First-principles data

* Co2Pd5Pt4 in P2/m, No. 10: r2SCAN DOS at the Fermi level (SOC included) 0.98 per eV per atom
* BiV5O10 in P1: r²SCAN+U energy above the ground-state hull 9 meV/atom, ρ 5.67 g/cm³, E_form (SOC) -2.324 eV/atom
* SrIrCuZn in R3m, No. 160: r2SCAN shortest Ir–Zn bond length 2.50 Å, shortest Cu–Zn bond length 2.53 Å, shortest Sr–Cu bond length 2.90 Å
* PbClF in Pnma, No. 62: HSE06 calculated lowest direct bandgap 5.16 eV, bandgap calculated with spin–orbit coupling (SOC) 4.36 eV, calculated direct band gap with SOC 4.60 eV [observed: PbClF (P4/nmm): optical gap = 4.59 eV (single crystal, transmission edge)]
* CoPd12Pt3 in P4/mmm, No. 123: r2SCAN electronic DOS at the Fermi energy 1.19 per eV per atom
* ZnSnTeO6 in P-31c, No. 163: r2SCAN single-crystal elastic constant C11 293 GPa, single-crystal elastic constant C12 152 GPa, single-crystal elastic constant C13 73.9 GPa, single-crystal elastic constant C33 165 GPa, single-crystal elastic constant C44 42.1 GPa, single-crystal elastic constant C15 -16.9 GPa
* La2YScSe6 in P21/c: r²SCAN+rVV10 Bader partial charge averaged over La sites 1.88 e, Bader partial charge averaged over Y sites 1.94 e, Bader partial charge averaged over Sc sites 1.81 e, Bader partial charge averaged over Se sites -1.25 e
* PaMnH6 in R-3m, No. 166: r2SCAN volume per atom 7.0 Å3/atom